Computed values

Compound  Space group  Case  Theory  Remark  Result  experiment
Mn2Fe5Pt  Imm2  -  DFT-PBEsol  not the ground state  total magnetic moment per atom 0.24 μ_B/atom  -
Al2InAs3  Cmc21  -  DFT (r2SCAN)  -  calculated lowest direct bandgap 1.745 eV  -
Ba2Pt3AuSn4  P-4m2  -  DFT (r2SCAN)  -  E_form -0.81 eV per atom  -
AgAsSe  P21/m  -  DFT (r2SCAN)  -  a 4.112 Å; lattice parameter b 3.872 Å; cell parameter along the c axis 8.160 Å; mass density 6.728 g/cc; average nearest-neighbor distance 2.550 Å; lattice parameter β (conventional cell) 96.01 deg  -
Cu2MnSnS4  Fmm2  -  DFT-PBEsol  -  Debye temperature derived from elastic moduli 282.0 K  -
BeMg4Se5  I-4  -  PBEsol+D3(BJ)  -  directional harmonic mean hole mass ⟨1/m_h*⟩⁻¹ 0.464 m₀  -
ordered In0.75Ga0.25Te0.25Se0.5S0.25  P1  -  SOGGA11  doubtful: it includes the strain energy of another functional's geometry  energy relative to the Pm ordering 6.734 meV per atom  -
Y6PdIn2  P-62m  -  DFT-PBEsol  -  average volume per atom 26.9 Å3/atom  -
ordered SbGaS0.5Se2.5  P-3m1  +0.5% uniaxial strain along [11-20]  HSE06+D3(BJ)  -  calculated E_g 0.00 eV  -
Rb2FeF5  P4/mmm  -1.5% uniaxial strain along [001]  hybrid DFT (HSE06)  -  mean lateral strain ε_lat 0.445 %  -
MnSe  P63/mmc  spins 90° spiral  DFT (LDA)  -  DOS within ~0.4 eV of E_F 0.939 states/eV per atom; max. atomic spin moment m_s 2.878 Bohr magnetons; relative total energy (ferromagnetic start = 0) -28.67 meV per Mn atom  -
Sc5As4Se  Immm  -  SevenNet-l3i5 (machine-learned potential)  -  isotropic shear modulus μ (Hill approximation) 38.51 GPa; E_VRH 99.65 GPa; Poisson's ratio from the Hill-averaged bulk and shear moduli 0.294; longitudinal wave velocity of the polycrystalline aggregate 5.230 km/s; transverse sound velocity v_t of the polycrystalline aggregate 2.827 km/s; Debye temperature derived from elastic moduli 341.6 K  -
CuAg4Zn4  I4/mmm  -  DFT-PBEsol  without LO-TO splitting  highest Γ-point phonon frequency 186 cm^-1  -
Cu2TeI6  R-3  -  optB88-vdW  -  K_0 16 GPa  -
ordered Hf0.5Ti0.5As0.5P0.5  P63mc  -  DFT (r2SCAN)  -  DOS within ~0.2 eV of E_F 0.298 states/eV per atom; isotropic shear modulus μ (Hill approximation) 90.95 GPa; E_VRH 223.8 GPa; single-crystal elastic constant C11 224.7 GPa; single-crystal elastic constant C12 81.95 GPa; single-crystal elastic constant C13 95.88 GPa  -
CuInTe2  Pmn21  -  HISS  -  average volume per atom 30.3 Å3/atom  CuInTe2 (I-42d): volume = 29.33 Å³/atom (diffraction)